Computed values

DFT-LDA run on MgZnSe2 [Cm] (remark: doubtful: it includes the strain energy of another functional's geometry) finished: ΔE relative to the Pmc21 configuration = 7.444 meV atom⁻¹
r²SCAN+D3(BJ) run on C5H4Br2OS2 [C2/c], at 4 GPa finished: lattice parameter a = 14.19 Å, lattice parameter b = 7.628 Å, c lattice constant = 6.674 Å, calculated density = 2.900 g/cm³, average distance from each atom to its closest neighbor = 1.359 Å, distance from sulfur to the closest atom in its first coordination shell = 1.726 Å; vs experiment: C5H4Br2OS2 (C2/c): a = 14.903, b = 7.88, c = 7.401 Å (single crystal, 100 K, single-crystal diffraction, on the paper's own axes)
r²SCAN+D3(BJ) run on TiSTe [P3m1], +3.6% biaxial strain in the (0001) plane finished: lattice parameter a = 3.711 Å, c lattice constant = 18.50 Å, calculated density = 4.686 g/cm³, average distance from each atom to its closest neighbor = 2.557 Å, distance from tellurium to the closest atom in its first coordination shell = 2.812 Å, first-shell Te bond distance (max.) = 2.813 Å
rVV10 run on monoclinic C2H6Zn [P21/c], external pressure of 2 GPa (remark: doubtful: it relaxed to a cell whose proportions differ from the given one's by over 8%) finished: hole effective mass (harmonic mean over directions) = 1.754 m₀
r2SCAN meta-GGA run on CdHg3Ge2Si2P8 [C2] finished: calculated density = 5.457 g/cm³, average distance from each atom to its closest neighbor = 2.318 Å, lattice parameter a = 8.024 Å, lattice parameter b = 10.97 Å, c lattice constant = 8.042 Å, cell angle beta (conventional cell) = 90.01 degrees
r²SCAN+D3(BJ) run on monoclinic C2CuN2Se2 [C2/m] finished: net spin moment = 0.10 Bohr magnetons per atom
rSCAN run on rhombohedral ZnPbTe2 [R3m], -2% (0001) biaxial strain finished: electron effective mass m* = 0.35 m₀
HSE06 hybrid DFT run on rhombohedral ScIn3O6 [R-3], [11-20]–[0001] shear strain: +3.6% finished: theoretical direct band gap = 3.612 eV